Task: estimate the DFT (PBEsol) result for Al2 In4 P3 Sb3 (space group P3m1) (remark: without LO-TO splitting).
Answer: highest zone-center phonon 420 cm-1

Q: What does r2SCAN meta-GGA give for wurtzite Si0.5Ge0.5 (space group P6_3mc) (at 2 GPa) (remark: without LO-TO splitting)?
A: The highest zone-center phonon is 422 cm-1.
Experiment gives Si0.5Ge0.5 (diamond-type random alloy, Fd-3m) a highest zone-centre phonon of 490 cm⁻¹ (film, 300 K, Raman scattering).

Task: estimate the PET-OMat-S (machine-learned potential) result for Li2Na2ZrS3Se (space group P1) (remark: without LO-TO splitting).
Answer: highest zone-center phonon 379 cm-1

Q: What does r2SCAN meta-GGA give for Ga1 Hf2 Mn3 (space group R-3m) (under biaxial strain of +0.5% in the (0001) plane) (remark: without LO-TO splitting)?
A: The highest zone-center phonon is 347 cm-1.

Q: What does CHGNet 0.3.0 (machine-learned potential) give for Al3 Ni1 W2 (space group R-3m) (-4.5% uniaxial deformation along [0001], cell otherwise fixed) (remark: without LO-TO splitting)?
A: The highest zone-center phonon is 525 cm-1.

Task: estimate the PET-MAD-S 1.6 (machine-learned potential) result for C1 Nb1 Si1 W1 (space group Pmm2) (remark: without LO-TO splitting).
Answer: highest zone-center phonon 614 cm-1

Task: estimate the r2SCAN meta-GGA result for As1 B1 Si2 (space group I-42d) (under biaxial strain of +1.5% in the (001) plane) (remark: without LO-TO splitting).
Answer: highest zone-center phonon 735 cm-1

Q: What does PET-OMat-S (machine-learned potential) give for Ni1 V5 (space group P2/m) (under biaxial strain of +1.5% in the (001) plane) (remark: without LO-TO splitting)?
A: The highest zone-center phonon is 283 cm-1.

Task: estimate the r2SCAN meta-GGA result for ordered In0.4Ga0.4Al0.2As (space group I-4m2) (under biaxial strain of +0.8% in the (001) plane) (remark: without LO-TO splitting).
Answer: highest zone-center phonon 361 cm-1

Task: estimate the r2SCAN meta-GGA result for wurtzite CdO (space group P6_3mc) (under biaxial strain of +4.5% in the (10-10) plane) (remark: without LO-TO splitting).
Answer: highest zone-center phonon 444 cm-1
Measurements on unstrained CdO (rocksalt, Fm-3m) find a highest zone-centre phonon of 262 cm⁻¹ (infrared measurements).

Q: What does PET-OMAD-S+D3(BJ) (machine-learned potential) give for ordered AlSb0.25P0.75 (space group P2_1) (remark: without LO-TO splitting)?
A: The highest zone-center phonon is 447 cm-1.

Task: estimate the DFT (PBEsol) result for cotunnite HfO2 (+2.4% biaxial strain in (001), no Poisson relaxation) (remark: without LO-TO splitting).
Answer: highest zone-center phonon 661 cm-1
Measurements on unstrained HfO2 (monoclinic, P21/c) find a highest zone-centre phonon of 774 cm⁻¹ (highest Raman-active mode, Raman spectroscopy).

Task: estimate the HSE06 hybrid DFT result for B2 La1 O1 Rh2 (space group I4/mmm) (remark: without LO-TO splitting).
Answer: highest zone-center phonon 636 cm-1

Task: estimate the r2SCAN meta-GGA result for B2 Cd1 Ge1 O6 (space group R-3) (at the lattice parameters of MgB2GeO6) (remark: without LO-TO splitting).
Answer: highest zone-center phonon 1349 cm-1

Task: estimate the r2SCAN meta-GGA result for Cu3 Mo2 Ni1 (space group P-6m2) (remark: without LO-TO splitting).
Answer: highest zone-center phonon 269 cm-1

Q: What does HSE06 hybrid DFT give for hexagonal WC (space group P-6m2) (uniaxially strained by +1.6% along [0001]) (remark: without LO-TO splitting)?
A: The highest zone-center phonon is 633 cm-1.

Task: estimate the HSE06 hybrid DFT result for ordered Ba0.5Ca0.5O (space group P6_3/mmc) (remark: without LO-TO splitting).
Answer: highest zone-center phonon 503 cm-1

Task: estimate the r2SCAN+D3(BJ) result for Mo3 S7 Se1 Sn1 (space group P3m1) (remark: without LO-TO splitting).
Answer: highest zone-center phonon 452 cm-1

Q: What does HSE06+D3(BJ) give for H2 I1 Lu1 (space group R-3m) (remark: without LO-TO splitting)?
A: The highest zone-center phonon is 1263 cm-1.

Task: estimate the DFT (PBEsol) result for Bi1 Cd1 P1 Si1 (space group I2_12_12_1) (uniaxially strained by +1.2% along [010]) (remark: without LO-TO splitting).
Answer: highest zone-center phonon 413 cm-1

Q: What does MACE-MPA-0+D3(BJ) (machine-learned potential) give for ordered Cu2SnSe1.5S0.5Te (space group P1) (remark: without LO-TO splitting)?
A: The highest zone-center phonon is 295 cm-1.

Q: What does PBEsol+U give for Cs1 F6 Fe1 (space group R-3m) (remark: without LO-TO splitting)?
A: The highest zone-center phonon is 670 cm-1.

Task: estimate the MACE-MPA-0 (machine-learned potential) result for Na1 S1 Tl1 (space group P3m1) (remark: without LO-TO splitting).
Answer: highest zone-center phonon 199 cm-1

Q: What does r2SCAN meta-GGA give for Ni7Ge (space group Fm-3m) (+1.2% biaxial strain in the (001) plane) (remark: without LO-TO splitting)?
A: The highest zone-center phonon is 305 cm-1.